First-principles data

Formula; Symmetry; Case; Theory; Remark; Computed bandgap energy [eV]; experimental value
rutile magnesium fluoride; -; (001) in-plane biaxial strain of +1%; LDA; -; 6.7; unstrained MgF2 (P42/mnm): band gap 12.2 eV
CuInBr2I2; P2/m; -; optB86b-vdW; doubtful: the gap is so narrow that the bands may be crossed or inverted; 0.1; -
ordered CdS₀.₅Se₀.₅; P3m1; -; PBE; -; 0.6; -
GaS (gallium(II) sulfide); R3̄m; -; PBEsol+D3; -; 1.4; GaS (3-layer polytype, R-3m): band gap 2.55 eV (film, room-temperature photoluminescence)
P4S5; P21/m; -; r2SCAN+D3(BJ); -; 2.6; -
InGaAl6N8; Pm; +2.4% uniaxial strain along [010]; PBEsol; -; 2.5; -
TiCrN; P3m1; on the lattice of TiWN; PBEsol; doubtful; 0.0; -
NbW₃Se₆Te₂; Pm; +0.8% axial strain in the [010] direction; optB88-vdW; -; 0.0; -